First-principles data

Li3NbS2Se2 (Cmm2) / r2SCANh / theoretical band gap 3.43 eV
NbMo₂CrN₄ (P3m1, no. 156), P3m1 ordered phase, 14% dissimilar pairs / DFT-LDA / theoretical band gap 0.00 eV
TaNbCo₄ (P-6m2, no. 187) / HSE12s / theoretical band gap 0.00 eV
ScBiO₃ (Cc, no. 9), uniaxial strain ∥ [001]: +1.5% / GGA-PBEsol / theoretical band gap 2.67 eV
Co3Zn2B2 (Cmmm), spins alternating (001) planes / GGA-PBEsol / theoretical band gap 0.00 eV
Cd₂OSe (I-42d, no. 122), at a pressure of 4 GPa / HSE / theoretical band gap 0.94 eV
Mg₂Hf₂Mn (I4/mmm, no. 139) / r²SCAN / theoretical band gap 0.00 eV
PdAu (Pm-3m, no. 221) / r²SCAN / theoretical band gap 0.00 eV
CaCuO2 (Cmmm), -3% biaxial strain in the (010) plane / r²SCAN / theoretical band gap 0.00 eV [measured: unstrained CaCuO2 (P4/mmm): band gap 1.5 eV]
Ba₂NiP₂ (I4/mmm, no. 139), at a pressure of 1 GPa / HSE (remark: doubtful) / theoretical band gap 0.78 eV
Ca₃Ti₂O₇ (Cmc2₁, no. 36), at a pressure of 10 GPa / HLE16 / theoretical band gap 2.44 eV [measured: Ca3Ti2O7 (Cmc21) at ambient pressure: band gap 3.94 eV (single crystal, 300 K, optical absorption)]
VMo₂Si₃C₆ (P3m1, no. 156) / TASK / theoretical band gap 0.00 eV
GeBi2Sb2S7 (P-3m1) / r2SCAN+rVV10 / theoretical band gap 0.60 eV
Li2Ga2Se3Te (C2), on the lattice of Li2Ga2S3Te / vdW-DF3-opt2 / theoretical band gap 2.15 eV
LiAg₂TaSe₄ (I-4, no. 82) / GLLB-SC / theoretical band gap 1.96 eV
CsKZn₂As₂ (P-3m1, no. 164) / B1WC / theoretical band gap 1.29 eV
PtNb₂Te₆ (C2/m, no. 12), at a pressure of 2 GPa / optPBE-vdW / theoretical band gap 0.00 eV
C₇H₆N₄S (P-1, no. 2), at a pressure of 0.5 GPa / TASK / theoretical band gap 2.37 eV
Ca₆Zn₂N (Fm-3m, no. 225), using the Ca₆Mg₂N cell parameters / r2SCAN+rVV10 / theoretical band gap 0.00 eV
LiMgBi (Cmcm) / rev-vdW-DF2 / theoretical band gap 0.00 eV [measured: LiMgBi (antifluorite type, F-43m): band gap 0.4 eV]
Cu₂ZnZrSe₄ (Ama2, no. 40) / HSE / theoretical band gap 0.95 eV
YRh2Zn3 (P6/mmm) / HSE12s+SOC / theoretical band gap 0.00 eV
LiLu₂RuO₆ (C2/m, no. 12) / HSE / theoretical band gap 2.10 eV
Pd3Ag2Sn (Cmmm) / r²SCAN / theoretical band gap 0.00 eV